With DFT-r2SCAN, we obtain for hexagonal ThCo2Ir3 (space group P6/mmm) a crystallographic density Dx of 15.74 g/cm³, an energy above the lowest-energy combination of other phases of 88 meV per atom, an atomisation energy per atom of 6.52 eV per atom and a density of states at the Fermi energy of 0.89 per eV per atom. With r2SCAN+rVV10, we obtain for orthorhombic CsCdScTe3 (space group Cmcm) (remark: without LO-TO splitting) a maximum zone-center phonon frequency (no LO-TO splitting) of 219 cm^-1. With DFT-r2SCAN, we obtain for orthorhombic Lu2Mo3O12 (space group Pbcn) an atomic volume of 19.9 Å3/atom. With r2SCAN+rVV10, we obtain for Tl2Sn2S3 (space group C2/c) a mh* along the heaviest direction of 6.22 m0, a vertical energy spacing from the valence band edge to the next band below of 0.68 eV, a minimum CB to CB+1 separation ΔE_min around the CBM of 0.47 eV, a minimum VB1–VB2 splitting over states near the VBM of 0.00 eV, an energy of the lowest opposite-spin conduction state above the conduction band minimum of 0.00 eV and a splitting between the spin-up and spin-down valence band maxima of 0.00 eV. Calculations on MoFeP (space group Pnma) with DFT-r2SCAN yield a crystallographic density Dx of 8.48 g/cm³, an energy above the lowest-energy combination of other phases of 16 meV per atom, an atomisation energy per atom of 5.02 eV per atom and a density of states at the Fermi energy of 0.37 per eV per atom. Calculations on RbBe2F5 (space group P321) with DFT-r2SCAN yield an electronic part of the relative permittivity (εel) of 1.82, a frequency of the lowest-lying optic mode at the zone centre of 21 cm^-1 and a max. Gamma-point phonon frequency (incl. LO/TO splitting) of 1036 cm^-1. With r2SCAN+rVV10, we obtain for Hg5As2I4 (space group P21) a calculated band gap Eg of 1.00 eV. With DFT-PBE, we obtain for tetragonal Ti3MoC4 (space group I4/mmm) a formation energy per atom of -0.66 eV per atom. With PBEsol with the coupling to phonons, we obtain for MgPd3H (space group Pm-3m) an electronic specific heat coefficient γ of 15.88 mJ/(mol K²). Calculations on cubic NaSr2MnH6 (space group Fm-3m) with DFT-HSE06 yield a calculated band gap Eg of 3.09 eV. Measurements on RbZn4As3 (P4/mmm) find a band gap of 0.58 eV (polycrystal, Arrhenius fit of intrinsic resistivity above 595 K). Calculations on RbZn4As3 (space group P4/mmm) with HSE06 with spin-orbit coupling yield a HSE06 spin splitting at the conduction band minimum of 0.000 meV, an Eg (HSE06+SOC) of 0.54 eV, a VB-edge spin splitting Δv from HSE06 of 0.000 meV, a ΔSO (HSE06+SOC) of 0.316 eV, a Rashba parameter at the conduction band minimum (HSE06) of 0.00 eV Å and a Rashba parameter at the valence band maximum (HSE06) of 0.00 eV Å. With r2SCAN, of the electrons alone, at long wavelengths, we obtain for trigonal AsTeI (space group P3m1) a birefringence Δn of 1.260 and a real part of the refractive index of 3.937. With DFT-HSE06, we obtain for monoclinic AgNO3 (space group P21/m) a calculated direct gap Eg^dir of 4.17 eV. With r2SCAN+D4, we obtain for orthorhombic LuSeF (space group Pmmn) a crystallographic density Dx of 6.60 g/cm³ and an energy above the lowest-energy combination of other phases of 148 meV per atom. Experimentally, NbC (Fm-3m) has a density of 7.78 g/cm³ (theoretical density) and a cohesive energy of 8.16 eV per atom (NaCl type). Calculations on rock-salt NbC with DFT-r2SCAN yield a crystallographic density Dx of 7.74 g/cm³, an energy above the lowest-energy combination of other phases of 4 meV per atom, an atomisation energy per atom of 7.65 eV per atom and a density of states at the Fermi energy of 0.35 per eV per atom. With DFT-PBE, we obtain for C14 YRu2 a crystallographic density Dx of 9.01 g/cm³, an energy above the lowest-energy combination of other phases of -127 meV per atom, an atomisation energy per atom of 6.20 eV per atom and a density of states at the Fermi energy of 1.15 per eV per atom. With r2SCAN+rVV10, we obtain for monoclinic InSb2Se4Br (space group C2/m) a mh* along the heaviest direction of 1.99 m0, a vertical energy spacing from the valence band edge to the next band below of 0.39 eV, a minimum CB to CB+1 separation ΔE_min around the CBM of 0.13 eV, a minimum VB1–VB2 splitting over states near the VBM of 0.08 eV and a larger of the average electron and hole effective masses of 0.80 m0. Calculations on Ca2PtZnGe2 (space group P-6m2) with r2SCAN+rVV10 yield an atomic volume of 21.6 Å3/atom. Calculations on rhombohedral BiCrF6 (space group R-3) with r2SCAN+U (remark: the magnetic order is undecided) yield a maximum local magnetic moment of 2.39 μ_B, a magnetisation μ0M of 0.39 T and a lowest energy among non-FM spin configurations, referenced to FM of 0.0 meV per magnetic atom. With DFT-PBEsol, we obtain for trigonal Ca3CuCd5 (space group P-3m1) a formation energy per atom of -0.28 eV per atom. With r2SCAN+rVV10, we obtain for trigonal Rb2TlCl3 (space group P-3m1) a net magnetization of 0.00 μB per atom. With r2SCAN+rVV10, we obtain for tetragonal Th2Rh (space group I4/mcm) a crystallographic density Dx of 12.35 g/cm³, an energy above the lowest-energy combination of other phases of 69 meV per atom, an atomisation energy per atom of 6.70 eV per atom and a density of states at the Fermi energy of 1.10 per eV per atom. Calculations on orthorhombic Y2Al (space group Pnma) (wavelength: 633, thickness: 10) with DFT-PBEsol yield a lowest of the three principal plasma energies of 2.09 eV, a R at 633 nm of 54 %, a −ε′/ε″ (633 nm) of 0.06, a L* of 78, an a* value of 2 and a b* (yellowness/blueness) of 2. Calculations on orthorhombic CaRhAs (space group Pnma) with DFT-r2SCAN yield a solar absorptivity of a planar surface of 53 %, a −ε′/ε″ (633 nm) of 0.00, a R at 633 nm of 42 %, a visible light transmittance of a film 10 nm thick of 46 %, an absolute reflectance anisotropy between polarizations at 633 nm of 20 points and a mean imaginary relative permittivity ε″ due to interband transitions in the 800–2500 nm range of 23.2. Calculations on CaZnO2 (space group P4/mmm) with DFT-HSE06 yield a formation energy per atom of -2.02 eV per atom. Calculations on tetragonal Rb2TiO3 (space group I4mm) with DFT-r2SCAN yield a crystallographic density Dx of 4.11 g/cm³, an energy above the lowest-energy combination of other phases of 181 meV per atom and an atomisation energy per atom of 4.89 eV per atom. With DFT-r2SCAN, we obtain for hexagonal Ra3Pd2AgCd3 (space group P-62m) a formation energy per atom of -0.35 eV per atom. Measurements on Bi2Te3 (R-3m) find a formation enthalpy of -78.24 kJ/mol (298 K). With optB86b-vdW, we obtain for rhombohedral Bi2Te3 a formation energy per atom of -0.22 eV per atom. With r2SCAN+rVV10, we obtain for monoclinic AlI2Br (space group C2/m) a net magnetization of 0.00 μB per atom. With DFT-r2SCAN, we obtain for tetragonal Ba2UN2S2 (space group I4/mmm) a formation energy per atom of -1.91 eV per atom. With DFT-HSE06, we obtain for Na2AgBi (space group Cmcm) a calculated band gap Eg of 0.82 eV. Calculations on rhombohedral TlOBr (space group R-3m) with r2SCAN+rVV10, averaged at 300 K yield an average effective mass of holes of 3.523 m0.